DFT results

trigonal Ta₃Zr₂CN₄ [P3m1, No. 156], keeping the Ta₃Nb₂CN₄ lattice | r2SCAN (remark: doubtful) | phonon contribution to the c-axis resistivity at 300 K 404.8 μΩ·cm
AlB2-type CrB₂, under +1.5% shear between [11̄00] and [112̄0] | LDA | DOS within ~0.2 eV of EF 0.833 states/eV per atom | mean Fermi velocity ⟨vF⟩ 2.940 10⁵ m/s | maximum site-projected spin moment 0.000 μB | elastic strain energy 1.044 meV atom⁻¹ | σ_shear 3.061 GPa | spin polarisation near the Fermi level 48.81 %; vs experiment: CrB2 (P6/mmm): ordered moment 0.5 μB (for Cr, in a cycloidal order, by neutron scattering, on a very thin sample)
MgCdZn2Te4 [P-42m] | LDA | atomic volume 30.2 Å³ per atom
tetragonal LaLuCu₂O₂Te₂ [P4mm, No. 99] | r2SCAN (remark: without LO-TO splitting) | ω_max(Γ) 454 1/cm
trigonal Ca₂GeS₃ [P3̄m1, No. 164] | B3PW91 | calculated electronic band gap 2.99 eV
triclinic CdAlGaSe₃Te [P1, No. 1], +3% biaxial strain parallel to (100), zero out-of-plane strain | r2SCAN | total (electronic + ionic) dielectric constant 9.8
trigonal ZrNb₃S₈ [P3̄m1, No. 164] | rVV10 | formation energy -1.26 eV atom⁻¹
tetragonal Au₃P₂ [P4̄m2, No. 115] | LDA | DOS within ~0.2 eV of EF 0.433 states/eV per atom
rhombohedral BaIrGe₂ [R3̄m, No. 166] | LDA | θD from the mean sound velocity 233.6 K
tetragonal Ag₂CuSbSe₄ [I4̄, No. 82] | PBEsol | formation energy -0.09 eV atom⁻¹
orthorhombic CdHg₃ZnSe₅ [Imm2, No. 44], P = 8 GPa | B3PW91 | calculated electronic band gap 1.01 eV
rhombohedral LaGaO3 [R-3c], -3% uniaxial strain along [0001] | PBEsol | softest optical mode frequency at q = 0 (negative if unstable) 75.93 1/cm | average κL at 300 K 4.707 W/(m·K) | κL (⊥ c, 300 K) 4.380 W/(m·K) | κph ∥ c at 300 K 5.362 W/(m·K) | average lattice thermal conductivity of the isotopically pure crystal at 300 K 4.716 W/(m·K)
InAl3P2Sb2 [Cm], +1.5% shear strain between [010] and [001] | HSE06 | calculated min. direct gap 1.310 eV | elastic strain energy 0.648 meV atom⁻¹ | σ_shear 0.535 GPa
monoclinic V₂S₃Se [Pm, No. 6] | r²SCAN+rVV10 | formation energy -1.06 eV atom⁻¹
Ga2GeTe [I-42d] | PET-OMat-S (machine-learned potential) | B0 41 GPa
RbZnAs [P-6m2], on the lattice of KZnAs | HSE06 | average distance from each atom to its closest neighbor 2.819 Å | average nearest-neighbor distance at the 12-coordinate Rb site 3.576 Å
Pd3Pt5In4 [P-1] | SevenNet-0 (machine-learned potential) | B0 156 GPa
Zn2Pt5Cu [I4/mmm] | PBEsol | c44 106.3 GPa | ν (Hill average) 0.344 | polycrystalline longitudinal elastic wave velocity vl 4.441 km/s | transverse elastic wave velocity in the polycrystal 2.168 km/s | θD from the mean sound velocity 299.8 K
tetragonal BaCu₂P₂ [I4/mmm, No. 139] | PBEsol | softest optical mode frequency at q = 0 (negative if unstable) 78.25 1/cm
orthorhombic LiSb₃O₄Cl₂ [Amm2, No. 38], biaxial ε∥ = +2%, (100) plane | MACE-MPA-0 (machine-learned potential) | softest optical mode frequency at q = 0 (negative if unstable) 36.99 1/cm
tetragonal AlB₃N₄ [P4̄m2, No. 115], biaxial ε∥ = +1.2%, (001) plane | r²SCAN+D3(BJ) | calculated min. direct gap 3.943 eV
trigonal Sn₄GeS₄Se₆ [P3m1, No. 156] | rVV10 | atomic volume 24.9 Å³ per atom
ScAlTa2O8 [Cmmm] | mBEEF | calculated electronic band gap 2.83 eV
monoclinic Ta₂NbCN₂ [Cm, No. 8] | LDA | calculated electronic band gap 0.00 eV